Computed values

DFT-PBE predicts that a sheet of Al2SeS (+1% biaxial strain in its plane) has a calculated minimum direct energy gap of 2.647 eV.

DFT-PBEsol predicts that AlGaInS₆Sc (R3, #146) has a calculated minimum direct energy gap of 1.320 eV.

hybrid DFT (HSE06) gives InN₈Sc₇ (C2/m, #12) a calculated minimum direct energy gap of 1.510 eV.

DFT-PBE predicts that YLuO3 (P3m1) (+2% biaxial strain in the (11-20) plane) has a calculated minimum direct energy gap of 4.065 eV.

DFT-PBE gives MoSe₂Te₂W (P6̄m2, #187) a calculated minimum direct energy gap of 0.430 eV.

TASK predicts that 4H-CSi (+4.5% biaxial strain in the (0001) plane) has a calculated minimum direct energy gap of 3.989 eV. Measurements on unstrained CSi (3C, F-43m) find a smallest direct gap of 6.0 eV (298 K).

B3LYP gives O₃PbTi (Amm2, #38) a calculated minimum direct energy gap of 3.931 eV.

DFT-PBEsol predicts that Al₄As₃Sb (Cm, #8) has a calculated minimum direct energy gap of 0.911 eV.

HSE06@PBE gives cubic CsF₃Pb (Pm3̄m, #221) a calculated minimum direct energy gap of 3.978 eV.

HSE06@PBE gives a sheet of SnBiSbTe4 a calculated minimum direct energy gap of 1.036 eV.

DFT (r2SCAN) predicts that C₅Si₄Sn (R3m, #160) has a calculated minimum direct energy gap of 2.947 eV.

HSE06@PBE gives Sr2ZnWO6 (P21/c) (-1.5% uniaxial strain along [010]) a calculated minimum direct energy gap of 5.081 eV.

r2SCAN+D3(BJ) gives Na₄O₈SSe (F222, #22) (-1.2% uniaxial strain along [100]) a calculated minimum direct energy gap of 4.778 eV.

GW (G₀W₀@LDA) predicts that Janus SnSSe (P3m1) (at 1 GPa) has a calculated minimum direct energy gap of 1.703 eV.

HSE06@PBE gives Al₂BaO₆Sn (R32, #155) (at 5 GPa) a calculated minimum direct energy gap of 1.714 eV.

DFT-PBEsol gives Al4PAs3 (Amm2) a calculated minimum direct energy gap of 1.291 eV.

DFT (r2SCAN) predicts that AlIn₂N₄Y (I4̄m2, #119) has a calculated minimum direct energy gap of 0.641 eV.

DFT (r2SCAN) predicts that a freestanding sheet of As₄I₃P₃ (+2% biaxial strain in its plane) has a calculated minimum direct energy gap of 0.304 eV.

GW (G₀W₀@LDA) gives MoSe₄W (P6̄m2, #187) a calculated minimum direct energy gap of 1.711 eV. Experimentally, MoSe4W (alloy, P63/mmc) has a smallest direct gap of 1.56 eV (optical absorption at room temperature).

hybrid DFT (HSE06) gives O₄ScTa (I4̄m2, #119) (+1.5% uniaxial strain along [100]) a calculated minimum direct energy gap of 4.428 eV.

DFT (r2SCAN) gives BeCd₄Se₂Te₃ (Cm, #8) (-1% uniaxial strain along [001]) a calculated minimum direct energy gap of 1.122 eV.

DFT-PBEsol predicts that Br₃Cl₃Cs₂Ge₂ (Cm, #8) (at 1 GPa) has a calculated minimum direct energy gap of 0.450 eV.

HSE06@PBE gives 6H-SZn (-3% uniaxial strain along [0001]) a calculated minimum direct energy gap of 3.142 eV. Experiment gives unstrained SZn (6H, P63mc) a band gap of 3.84 eV.

DFT-PBEsol predicts that zinc-blende SnC (F-43m) has a calculated minimum direct energy gap of 0.795 eV.